- half-Heusler HoNiSb: vdW-DF2 lattice constant a 6.511 Å; vs lab value: a = 6.262 Å (powder)
- tetragonal V5Ge3 (I4/mcm): revPBE volume 14.1 Å³ per atom; vs lab value: V5Ge3 (P63/mcm): volume = 14.23 Å³/atom (diffraction)
- C14 Laves phase NbFe2: r2SCAN+D3 volume 13.5 Å³ per atom
- A-type Pr2O3: r2SCAN+rVV10 formation energy -3.61 eV per atom; vs lab value: formation enthalpy = -432.5 kcal/mol (hexagonal, 298 K)
- monoclinic ZrS3 (P2_1/m): r2SCAN-L lattice constant a 5.181 Å, lattice constant b 3.644 Å, lattice constant c 9.210 Å, cell angle β 97.55 degrees; vs lab value: a = 5.12, b = 3.62, c = 8.98 Å (powder X-ray diffraction, on the paper's own axes)
- paraelectric SbSI (Pnma), on the r2SCAN+rVV10 structure: QSGW with the vertex calculated least direct gap 2.66 eV; vs lab value: smallest direct gap = 1.88 eV (paraelectric, along c, 298 K, E parallel to c, absorption edge)
- zinc-blende ZnS: r2SCAN volume 19.6 Å³ per atom; vs lab value: volume = 20.51 Å³/atom (diffraction)
- monoclinic GdCd4O(BO3)3 (Cm): B3LYP spin moment of Gd 6.85 μB
- hexagonal VCo3 (P6_3/mmc): LDA magnetic moment 0.00 μB per atom
- orthorhombic LaInO3: PBE+D3 formation energy -2.57 eV per atom
- Heusler Ni2TaAl: AM05 volume 12.9 Å³ per atom
- orthorhombic Mg2Cu (Fddd): PBE formation energy -0.12 eV per atom; vs lab value: formation enthalpy = -28.8 kJ/mol (298 K)
- hcp Tb: r2SCAN+rVV10 elastic constant C33 85.8 GPa, elastic constant C44 25.7 GPa, elastic constant C66 27.4 GPa; vs lab value: C33 = 73.3 GPa (295 K, measured values compiled by Hearmon), C44 = 21.4 GPa (single crystal, 295 K, ultrasonic pulse superposition)
- 1T-NiTe2: optB88-vdW magnetic moment 0.00 μB per atom
- RuO2 (P42/mnm): AM05 spin moment of Ru 0.00 μB
- kyawthuite (BiSbO4) (C2/c): optB86b-vdW lattice constant a 12.062 Å, lattice constant b 4.965 Å, lattice constant c 5.506 Å, cell angle β 106.22 degrees; vs lab value: b = 4.889 Å (powder XRD, on the paper's own axes)
- zincochromite (ZnCr2O4): PBE volume 10.5 Å³ per atom; vs lab value: volume = 10.32 Å³/atom (298 K, diffraction)
- NaAlGe (P4/nmm): vdW-DF3-opt2 volume 21.2 Å³ per atom; vs lab value: volume = 21.46 Å³/atom (diffraction)
- melilite-type Ca2ZnSi2O7: revPBE electronic permittivity 3.00
- rock-salt MgS (Fm-3m): r2SCAN lattice constant a 5.196 Å; vs lab value: a = 5.2 Å (cubic, 298 K)
- orthorhombic ErFeO3 (Pnma): PBEsol (remark: 4f moments left out) spin moment of Fe 3.42 μB; vs lab value: ordered moment = 4.62 μB (for Fe, 43 K, neutron powder diffraction)
- rock-salt RbBr (Fm-3m): r2SCAN+rVV10 electronic permittivity 2.46; vs lab value: electronic permittivity = 2.34
- Ag2In2GeSe6 (Cc): HSE06+D3 formation energy -0.44 eV per atom
- sylvanite AgAuTe4: optB86b-vdW bulk modulus 38 GPa; vs lab value: bulk modulus = 41.1 GPa (low-pressure monoclinic P2/c, single crystal, 300 K, high-pressure XRD)